First-principles data

- CuZrGe (Pnma): r2SCAN Drude plasma energy 3.1 eV, rms electron speed at E_F 0.39 ×10⁶ m/s, density of states at the Fermi level for both spins 0.40 per eV per atom, λ 0.28, transport electron-phonon coupling constant 0.30, median phonon energy weighted by α_tr²F(ω)/ω 18 meV
- La2Ru2Ga2C (C2/m): r2SCAN Drude plasma energy 3.0 eV, rms electron speed at E_F 0.40 ×10⁶ m/s, density of states at the Fermi level for both spins 0.43 per eV per atom, λ 0.45, transport electron-phonon coupling constant 0.46, median phonon energy weighted by α_tr²F(ω)/ω 12 meV
- LuAgSn (P-62m): r2SCAN plasma frequency along the a axis 1.6 eV, ħω_p,c 2.4 eV
- Sc3SnB (Pm-3m): r2SCAN Drude plasma energy 1.5 eV, rms electron speed at E_F 0.26 ×10⁶ m/s, density of states at the Fermi level for both spins 0.27 per eV per atom, λ 0.16, transport electron-phonon coupling constant 0.16, median phonon energy weighted by α_tr²F(ω)/ω 21 meV
- Ti5Ge3 (P63/mcm): r2SCAN Drude plasma energy 2.4 eV, rms electron speed at E_F 0.27 ×10⁶ m/s, density of states at the Fermi level for both spins 0.49 per eV per atom, λ 0.26, transport electron-phonon coupling constant 0.28, median phonon energy weighted by α_tr²F(ω)/ω 22 meV
- Pt2PdSc (P4/mmm): PBEsol + spin-orbit coupling plasma frequency along the a axis 4.3 eV, ħω_p,c 4.1 eV
- YNiP (P63/mmc): r2SCAN Drude plasma energy 3.7 eV, rms electron speed at E_F 0.42 ×10⁶ m/s, density of states at the Fermi level for both spins 0.49 per eV per atom, λ 0.32, transport electron-phonon coupling constant 0.34, median phonon energy weighted by α_tr²F(ω)/ω 19 meV
- SrPd2Al (Pmmn): r2SCAN Drude plasma energy 4.6 eV, rms electron speed at E_F 0.74 ×10⁶ m/s, density of states at the Fermi level for both spins 0.33 per eV per atom, λ 0.21, transport electron-phonon coupling constant 0.21, median phonon energy weighted by α_tr²F(ω)/ω 12 meV
- RhYB4 (Pbam): PBEsol Drude plasma energy 3.0 eV, rms electron speed at E_F 0.40 ×10⁶ m/s, logarithmic average phonon frequency ω_log 42 meV, Allen–Dynes root-mean-square phonon frequency ω_2 54 meV, λ⟨(ħω)²⟩ 1200 meV², λ-weighted median phonon energy 48 meV
- CsCl-type RuHf: PBEsol + spin-orbit coupling Drude plasma energy 4.3 eV, rms electron speed at E_F 0.77 ×10⁶ m/s, logarithmic average phonon frequency ω_log 19 meV, Allen–Dynes root-mean-square phonon frequency ω_2 21 meV, λ⟨(ħω)²⟩ 53 meV², λ-weighted median phonon energy 22 meV
- NbNi6Al (P4/mmm): r2SCAN Drude plasma energy 2.2 eV, rms electron speed at E_F 0.38 ×10⁶ m/s, density of states at the Fermi level for both spins 0.15 per eV per atom, λ 0.07, transport electron-phonon coupling constant 0.08, median phonon energy weighted by α_tr²F(ω)/ω 22 meV
- Al8Cu4Tb (I4/mmm): r2SCAN Drude plasma energy 4.6 eV, rms electron speed at E_F 0.70 ×10⁶ m/s, logarithmic average phonon frequency ω_log 21 meV, Allen–Dynes root-mean-square phonon frequency ω_2 27 meV, λ⟨(ħω)²⟩ 180 meV², λ-weighted median phonon energy 22 meV
- AlZn2CaSi (Imm2): r2SCAN plasma frequency along the a axis 5.7 eV, plasma frequency along the b axis 5.5 eV, ħω_p,c 2.9 eV
- GaCu2Ca5 (I4/mcm): r2SCAN plasma frequency along the a axis 2.5 eV, ħω_p,c 2.4 eV
- LaPdSb2 (P4/nmm): PBEsol + spin-orbit coupling plasma frequency along the a axis 4.0 eV, ħω_p,c 2.2 eV
- In5Hf2 (P4/mbm): r2SCAN plasma frequency along the a axis 2.3 eV, ħω_p,c 4.9 eV
- indium antimonide-IV (Cmcm): r2SCAN Drude plasma energy 6.4 eV, rms electron speed at E_F 1.07 ×10⁶ m/s, density of states at the Fermi level for both spins 0.40 per eV per atom, λ 0.92, transport electron-phonon coupling constant 0.97, median phonon energy weighted by α_tr²F(ω)/ω 7.3 meV
- Ru7W (P-6m2): r2SCAN Drude plasma energy 6.0 eV, rms electron speed at E_F 0.47 ×10⁶ m/s, logarithmic average phonon frequency ω_log 23 meV, Allen–Dynes root-mean-square phonon frequency ω_2 24 meV, λ⟨(ħω)²⟩ 300 meV², λ-weighted median phonon energy 23 meV
- TiGeSi (Cmcm): r2SCAN plasma frequency along the a axis 3.3 eV, plasma frequency along the b axis 2.0 eV, ħω_p,c 3.6 eV
- Al2Ni4Y2La (C2/m): r2SCAN Drude plasma energy 3.1 eV, rms electron speed at E_F 0.31 ×10⁶ m/s, density of states at the Fermi level for both spins 0.70 per eV per atom, λ 0.41, transport electron-phonon coupling constant 0.43, median phonon energy weighted by α_tr²F(ω)/ω 15 meV
- ZnAl3 (R-3m): r2SCAN plasma frequency along the a axis 11 eV, ħω_p,c 11 eV
- Zn12Y (I4/mmm): r2SCAN Drude plasma energy 5.9 eV, rms electron speed at E_F 1.08 ×10⁶ m/s, density of states at the Fermi level for both spins 0.17 per eV per atom, λ 0.28, transport electron-phonon coupling constant 0.30, median phonon energy weighted by α_tr²F(ω)/ω 12 meV
- Bi2AsTe (R-3m): PBEsol + spin-orbit coupling Drude plasma energy 6.3 eV, rms electron speed at E_F 0.95 ×10⁶ m/s, logarithmic average phonon frequency ω_log 7.7 meV, Allen–Dynes root-mean-square phonon frequency ω_2 9.4 meV, λ⟨(ħω)²⟩ 78 meV², λ-weighted median phonon energy 8.8 meV
- rocksalt tin arsenide: r2SCAN Drude plasma energy 8.8 eV, rms electron speed at E_F 1.51 ×10⁶ m/s, density of states at the Fermi level for both spins 0.31 per eV per atom, λ 0.55, transport electron-phonon coupling constant 0.63, median phonon energy weighted by α_tr²F(ω)/ω 15 meV; vs lab value: electron–phonon coupling constant = 0.62 (by McMillan's formula, from transport and heat capacity measurements)